Computed values

Formula & Space group & System & experiment & Method & Remark & Result \\
\hline
CoSi & P63/mmc & - & - & GGA-PBEsol & - & cell volume per atom 12.0 Å^3/atom \\
NaFe2F7 & Cmmm & - & - & PBE+U & - & lattice constant a 6.405 Å; unit-cell parameter b 10.25 Å; unit cell dimension c 3.875 Å \\
NaCl-type calcium monoselenide & - & +1.2% uniaxial strain along [111] & unstrained CaSe (Fm-3m): static permittivity = 7.8 & GGA-PBEsol & - & ε$_s$ 12.1 \\
rhombohedral CaAl$_2$HfO$_6$ & R32, #155 & - & - & MACE-MPA-0+D3(BJ) (machine-learned potential) & - & cell volume per atom 9.9 Å^3/atom \\
tetragonal Ba$_2$ZrPbO$_6$ & P4/mmm, #123 & - & - & GGA-PBEsol & doubtful & mean electronic dielectric constant ε$_∞$ 5.646; directionally averaged long-wavelength refractive index 2.376 \\
HfZrS$_3$Se & - & two-dimensional (2D) nanosheet & - & GGA-PBEsol & - & ΔH$_f$ -1.57 eV/atom \\
rhombohedral ZrTiNb$_2$N$_4$ & R3m, #160 & +2% biaxial strain in the (0001) plane, other dimensions held & - & r2SCAN meta-GGA & - & density of states N(E) averaged over approximately E$_F$ ± 0.2 eV 0.403 states/eV per atom; total energy per atom referenced to zero strain 16.36 meV atom⁻¹; avg. in-plane stress (+ = tension) 12.03 GPa \\
GdWBC & Pnma & - & - & PBE+U & - & largest single-site spin moment (m$_{max}$) 6.890 μ_B \\
cubic NiFe$_2$ & Fm-3m, #225 & - & - & GGA-PBEsol & - & cell volume per atom 13.1 Å^3/atom \\
hexagonal silicon dioxide & P6$_4$22, #181 & -1.2% biaxial strain in the (11-20) plane & - & SevenNet-l3i5+D3(BJ) (machine-learned potential) & - & total energy per atom referenced to zero strain 2.530 meV atom⁻¹; avg. in-plane stress (+ = tension) -2.433 GPa \\
NaBiF6 & Fm-3m & on the lattice of NaSbF6 & - & rev-vdW-DF2 & - & theoretical direct band gap 2.277 eV \\
tetragonal Ti$_5$Te$_4$ & I4/m, #87 & - & - & LAK & - & density of states N(E) averaged over approximately E$_F$ ± 0.2 eV 0.700 states/eV per atom \\
monoclinic Al$_4$P$_3$As & Pm, #6 & - & - & DFT-LDA & - & theoretical direct band gap 1.648 eV \\
rhombohedral Mn$_3$Fe$_8$Co & R32, #155 & - & - & MEAM (force field) & - & minimum optical phonon frequency ω$_{min}$ at the Γ point (imaginary modes negative) 84.30 cm-1 \\
rutile titania & P4$_2$/mnm, #136 & +2% uniaxial strain along [100], other dimensions held & - & GGA-PBE & - & total energy per atom referenced to zero strain 3.254 meV atom⁻¹; uniaxial stress (tension positive) 4.950 GPa \\
M'-type yttrium orthotantalate & - & -3% biaxial strain in the (100) plane & unstrained YTaO4 (P2/c): volume = 12.22 Å³/atom (diffraction) & DFT-LDA & - & cell volume per atom 11.3 Å^3/atom \\